{"formula": "SiGe", "sg": "No. 51", "case": "(100) in-plane biaxial strain of +2.4%, no out-of-plane cell relaxation", "xc": "GFN1-xTB (tight binding)", "lowest optical phonon frequency at Γ (imaginary shown as negative) [cm^-1]": 90.82}
{"formula": "HfWNbC3", "sg": "No. 156", "xc": "PET-OMat-S (machine-learned potential)", "formation energy [eV/atom]": -0.48}
{"formula": "ZrSnSe4", "case": "freestanding sheet, in the TiSnSe4 lattice", "xc": "DFT-PBE", "vacuum work function [eV]": 5.55}
{"formula": "MoTe2 (molybdenum ditelluride)", "case": "freestanding sheet, biaxially strained in plane by +1%", "xc": "MS2", "CBM effective mass [mₑ]": 0.52}
{"formula": "CdHg4S5", "sg": "Imm2", "xc": "DFT-PBEsol", "lowest optical phonon frequency at Γ (imaginary shown as negative) [cm^-1]": 23.19}
{"formula": "Pt2CuAl", "sg": "I-4m2", "xc": "PET-MAD-S 1.6 (machine-learned potential)", "formation energy [eV/atom]": -0.61}
{"formula": "SnBiGaSe4", "case": "freestanding sheet", "xc": "DFT (LDA)", "remark": "doubtful", "VBM depth below vacuum [eV]": 5.50}
{"formula": "Zr6CoAlSb", "sg": "No. 189", "xc": "MACE-MPA-0 (machine-learned potential)", "remark": "doubtful: it relaxed to a cell whose proportions differ from the given one's by over 8%", "formation energy [eV/atom]": -0.46}
{"formula": "NiZnTi2O6", "sg": "No. 146", "case": "uniaxial strain ∥ [1-100]: -2%", "xc": "WC", "largest atomic spin magnetic moment [Bohr magnetons]": 1.514}
{"formula": "Mn3Fe3Sn2", "sg": "No. 187", "case": "ε_biax = +0.5% in the (0001) plane", "xc": "DFT-PBEsol", "unit-cell parameter a [Å]": 5.419, "c-axis lattice parameter [Å]": 4.175, "calculated density [g/cm3]": 8.911, "avg. NN distance rNN [Å]": 2.499, "min. Mn–1NN distance [Å]": 2.433, "maximum distance from Mn to its first-shell neighbors [Å]": 2.985}
{"formula": "PtCu3", "sg": "Pm-3m", "xc": "CHGNet 0.3.0 (machine-learned potential)", "lowest optical phonon frequency at Γ (imaginary shown as negative) [cm^-1]": 89.08}
{"formula": "HfZr2NbO8", "sg": "P-4m2", "case": "-3% biaxial strain in the (110) plane", "xc": "DFT-PBEsol", "V/N [Å³ per atom]": 10.3}
{"formula": "PbSrTi2O6", "sg": "No. 38", "case": "in the BaSrTi2O6 lattice", "xc": "DFT-PBE", "remark": "doubtful", "orientationally averaged effective hole mass (harmonic average) [mₑ]": 1.500}
{"formula": "Y3In5N8", "sg": "No. 35", "case": "ε_biax = -1.2% in the (001) plane", "xc": "DFT-PBE", "calculated minimum direct band gap [eV]": 1.370}
{"formula": "high-temperature tetragonal niobium oxide phosphate", "xc": "DFT-PBE", "V/N [Å³ per atom]": 12.6, "lab value": "NbPO5 (P4/n): volume = 11.97 Å³/atom (298 K, diffraction)"}
{"formula": "InGaAs2", "sg": "No. 8", "case": "Cm ordering, 44% unlike pairs", "xc": "PW91", "remark": "doubtful: it includes the strain energy of another functional's geometry", "energy difference ΔE with respect to the Cm arrangement having 61% dissimilar-atom pairs [meV/atom]": 9.332}
{"formula": "Pt2Co2GeSi3", "sg": "No. 6", "xc": "MACE-MPA-0 (machine-learned potential)", "remark": "without LO-TO splitting", "highest phonon wavenumber at q = 0 (without LO–TO splitting) [cm^-1]": 401}
{"formula": "Ta2Re2SeTe7", "sg": "P3m1", "xc": "DFT (LDA)", "remark": "doubtful: it includes the strain energy of another functional's geometry", "formation energy [eV/atom]": -0.03}
{"formula": "Fe3Pt3PdNi5", "sg": "No. 6", "case": "uniaxial strain ∥ [100]: +0.5%", "xc": "DFT-r2SCAN", "magnetization M [μ_B/atom]": 1.29}
{"formula": "ZrVTa2Ti2C6", "sg": "No. 156", "case": "ε_biax = -2% in the (0001) plane", "xc": "DFT-PBE", "remark": "doubtful: it includes the strain energy of another functional's geometry", "strain energy per atom [meV/atom]": 30.75}
{"formula": "Ge2SbScTe5", "sg": "No. 156", "xc": "SCAN", "orientationally averaged effective hole mass (harmonic average) [mₑ]": 0.100}
{"formula": "zinc-blende mercuric telluride", "xc": "AM05", "V/N [Å³ per atom]": 35.0, "lab value": "volume = 33.85 Å³/atom (diffraction)"}
{"formula": "Hf2ZrTiO8", "sg": "No. 8", "case": "ε_biax = -3% in the (010) plane", "xc": "DFT-r2SCAN", "V/N [Å³ per atom]": 12.9}
{"formula": "Ga4SeS3", "sg": "P3m1", "case": "-0.8% biaxial strain in the (0001) plane", "xc": "PBE+D3(BJ)", "V/N [Å³ per atom]": 21.9}
{"formula": "Pb2HfZrO6", "sg": "No. 123", "xc": "DFT (LDA)", "remark": "doubtful", "CBM effective mass [mₑ]": 0.27}
{"formula": "Ag6SnSb", "sg": "Pmm2", "case": "+2% biaxial strain in the (001) plane", "xc": "DFT-PBE", "V/N [Å³ per atom]": 20.3}
{"formula": "zinc-blende boron nitride", "case": "at 4.5 gigapascals", "xc": "DFT-PBEsol", "average ε∞": 4.621, "directionally averaged long-wavelength refractive index": 2.150, "birefringence (ne − no)": 0.000, "lab value": "BN (hexagonal layered (hBN), P63/mmc) at ambient pressure: size of the birefringence = 0.9 (single crystal, at 250 nm, optically negative, imaging spectroscopic ellipsometry); BN (zincblende, F-43m) at ambient pressure: electronic permittivity = 4.5, refractive index = 2.117 (nominally at 540-590 nm)"}
{"formula": "Cu6InSn", "sg": "P4/mmm", "xc": "DFT-PBE", "V/N [Å³ per atom]": 14.5}
{"formula": "Pt3Al7", "sg": "No. 229", "case": "ε_biax = -3% in the (110) plane", "xc": "DFT (LDA)", "calculated density [g/cm3]": 8.110, "avg. NN distance rNN [Å]": 2.486, "min. Pt–1NN distance [Å]": 2.473, "maximum distance from Pt to its first-shell neighbors [Å]": 2.761, "strain component in the direction normal to (110) [%]": 2.965}
{"formula": "cubic hafnium dioxide", "case": "at 6 gigapascals", "xc": "DFT-PBEsol", "CBM effective mass [mₑ]": 0.80}
{"formula": "WHfTe4", "sg": "P3m1", "case": "at 2 GPa", "xc": "rev-vdW-DF2", "D(E) averaged from about 0.2 eV below to about 0.2 eV above EF [states/eV per atom]": 0.354}
{"formula": "NbCoAl2", "sg": "No. 123", "xc": "DFT-PBEsol", "remark": "doubtful", "degree of spin polarisation around EF [%]": -18.65, "largest atomic spin magnetic moment [Bohr magnetons]": 0.420}